DFT results

CuAu-ordered Ga0.5Al0.5As | LAK | CBM effective mass 0.17 m0
BaSrTi2O6 (space group P4/mmm) | DFT (PBEsol) (remark: doubtful) | direction-averaged hole mass mh (harmonic mean) 1.135 m0
W3MoO12 (space group I4mm), -2% biaxial strain in the (001) plane | DFT (PBEsol) | strain perpendicular to the (001) plane 2.164 %
ordered Si0.5Ge0.5 (space group I-4m2) | DFT (PBE) | density of states within about 0.2 eV of the Fermi energy 0.362 states/eV per atom | average vF 13.19 10⁵ m/s
TaSnSe4 (space group P-3m1) | PBE+D3(BJ) | lowest Γ-point phonon frequency excluding acoustic modes (imaginary reported as negative) 26.33 cm-1
MoSTe, free-standing 2D crystal, +1% biaxial strain in its plane | DFT (PBE) (remark: doubtful) | E_vac − E_CBM 3.5 eV
GeScGaSe4 (space group I-4m2) | DFT (PBE) | cell volume per atom 23 A^3/atom
coesite (SiO2) (space group C2/c) | HSE06@PBE | calculated direct band gap 7.893 eV; vs measured: SiO2 (P42/mnm): optical gap = 8.75 eV (single crystal, 290 K, optical absorption threshold)
ordered Sn0.75Si0.25O2 (space group Immm), +2.25% biaxial strain in the (001) plane | DFT (PBEsol) | CBM effective mass 0.19 m0
KAg2Cl3 (space group Immm) | r2SCAN meta-GGA | calculated direct band gap 2.252 eV
Cd6S2SeTe3 (space group Cm), +1% biaxial strain in the (001) plane | DFT-LDA | calculated energy band gap 0.4 eV
lanthanum orthotantalate (space group P2/c) | AM05 (remark: doubtful: the k-points may have missed a band edge, or a crossing of bands) | calculated energy band gap 3.8 eV
hexagonal trilithium phosphide (space group P63/mmc) | PBE+D3(BJ) | calculated direct band gap 2.192 eV
GeTi2O6 (space group C2) | DFT (PBE) | bulk modulus B 14 GPa
cinnabar-type HgSe (space group P3221) | HSE06@PBE | calculated energy band gap 1.1 eV; vs measured: HgSe (F-43m): band gap = 0.0 eV (zero-gap material)
KLaTe2 (space group R-3m) | DFT (PBE) | cell volume per atom 40 A^3/atom; vs measured: volume = 38.36 Å³/atom (diffraction)
CdSnF4 (space group R-3m) | HSE06@PBE | calculated energy band gap 3.3 eV
BiSb5Se3Te6, free-standing 2D crystal, -1.5% uniaxial strain along a shortest lattice vector | DFT (PBEsol) | CBM effective mass 0.10 m0
MgHfO3 (space group I4/mcm) | SevenNet-0 (machine-learned potential) (remark: without LO-TO splitting) | top zone-centre optical mode 902 cm-1
Se5Te (space group C2) | PBE+D3(BJ) | cell volume per atom 26 A^3/atom
Ru3IrO8 (space group C2/m) | DFT (PBE) | calculated energy band gap 0.0 eV
ZrSnSi2O8 (space group Immm), -3% biaxial strain in the (001) plane | DFT (PBEsol) | longest center-to-vertex distance in the Zr coordination polyhedron 2.099 Å | strain perpendicular to the (001) plane 0.616 %
CoAg (space group P3m1) | WC | density of states within about 0.2 eV of the Fermi energy 0.573 states/eV per atom | average vF 4.701 10⁵ m/s | DOS spin polarization near EF -47.28 % | max. atomic spin moment ms 1.728 μB
Mg4As2O9 (space group P-3c1) | PET-OMAD-S (machine-learned potential) | cell volume per atom 10 A^3/atom
germanium oxide (space group P6322) | DFT (PBEsol) | cell volume per atom 18 A^3/atom; vs measured: GeO2 (P42/mnm): volume = 9.20 Å³/atom (diffraction)
4H-elemental silver | EAM (force field) | cell volume per atom 17 A^3/atom; vs measured: volume = 18.04 Å³/atom (diffraction)
Zr3S2Se4 (space group P-3m1), on the lattice of Pt3S2Se4 | RPBE | calculated energy band gap 0.0 eV
rutile SnO2 (space group P42/mnm), at 5 GPa | DFT (PBE) | VRH shear modulus G 85.85 GPa | Young's modulus E in the Hill approximation 225.1 GPa | single-crystal elastic constant C11 233.8 GPa | single-crystal elastic constant C12 173.8 GPa | single-crystal elastic constant C13 149.3 GPa; vs measured: SnO2 (P42/mnm) at ambient pressure: shear modulus = 98 GPa (polycrystal, ultrasonic), Young's modulus = 236 GPa (298 K), C11 = 261.7 GPa (single crystal), C12 = 177.2 GPa (single crystal); SnO2 (cassiterite (rutile structure), P42/mnm) at ambient pressure: C13 = 155.5 GPa (298 K)
TaNbV2O10 (space group Pm), +1.2% biaxial strain in the (100) plane | HSE06 hybrid DFT | calculated direct band gap 3.228 eV
ordered Sn0.3Ge0.7 (space group R3m) | PET-OMAD-S (machine-learned potential) (remark: without LO-TO splitting) | top zone-centre optical mode 261 cm-1
2H-CuInO2 (space group P63/mmc), -3.6% biaxial strain in the (0001) plane | DFT (PBEsol) | calculated energy band gap 0.4 eV
Cu3GeO4 (space group Cm), on the lattice of Sn3GeO4 | DFT-LDA | density of states within about 0.2 eV of the Fermi energy 0.690 states/eV per atom